{"formula": "Ba2MnO3", "sg": "C2/c", "case": "La_Ba (site 2 of 2), 1 out of 8", "xc": "DFT-HSE06", "remark": "not the ground state", "calculated gap between filled and empty levels [eV]": 0.980, "net spin moment of the cell [μB]": 19, "largest spin moment on one atom [μB]": 4.119}
{"formula": "W4MoO12", "sg": "I4/mmm", "case": "neutral W vacancy, 34-atom cell, from the pure elements", "xc": "DFT (LDA)", "remark": "doubtful: it includes the strain energy of another functional's geometry", "defect formation energy [eV]": -1.65}
{"formula": "Sn3Te2S2", "sg": "P-1", "case": "Se_Te, 1 out of 10", "xc": "DFT-PBEsol", "density of states within about 0.4 eV of the Fermi level [states/eV per atom]": 0.362}
{"formula": "Zr3RuRh2(10-10) surface", "sg": "P-3m1", "case": "d_slab = 15.9 Å", "xc": "r²SCAN+rVV10+SOC", "remark": "doubtful: it includes the strain energy of another functional's geometry", "surface energy [J/m²]": 2.06}
{"formula": "Hf6C5O", "sg": "C2/m", "case": "Vac_Hf (q = 0) (site 1 of 2), 36-atom supercell", "xc": "DFT-HSE06", "density of states within about 0.4 eV of the Fermi level [states/eV per atom]": 0.103}
{"formula": "KMnSb", "sg": "P4/nmm", "xc": "DFT-PBEsol", "remark": "not the ground state", "volume [Å³ per atom]": 27.9, "lab value": "volume 29.00 Å³/atom (diffraction)"}
{"formula": "MgSc2Au4Al", "sg": "R-3m", "case": "In substituting for Mg, 1 in 4", "xc": "DFT-HSE06", "density of states within about 0.4 eV of the Fermi level [states/eV per atom]": 0.371}
{"formula": "CaCu4Al7Pb", "sg": "P1", "case": "middle pair", "xc": "DFT-r2SCAN", "shortest distance between the two Pb atoms [Å]": 3.377}
{"formula": "Y4GaN3", "sg": "P63/mmc", "case": "Vac_Y (q = 0) (6-fold site), relative to the pure elements, supercell of 48 atoms", "xc": "DFT-HSE06", "remark": "doubtful: it includes the strain energy of another functional's geometry", "defect formation energy [eV]": 4.61}
{"formula": "NbW3S7Te", "sg": "P3m1", "case": "N_S (site 4 of 7), 1 out of 21", "xc": "GFN1-xTB (tight binding)", "density of states within about 0.4 eV of the Fermi level [states/eV per atom]": 0.412}
{"formula": "Sr2MgRhO6", "sg": "I4/m", "case": "(100) surface, 5.5 Å film", "xc": "DFT-HSE06", "remark": "not the ground state", "net moment [μB per atom]": 0.30}
{"formula": "Zr2PdAl3", "sg": "P63/mmc", "case": "Li_Pd, 1 out of 6", "xc": "r²SCAN+D3(BJ)-ATM+SOC", "density of states within about 0.4 eV of the Fermi level [states/eV per atom]": 0.793}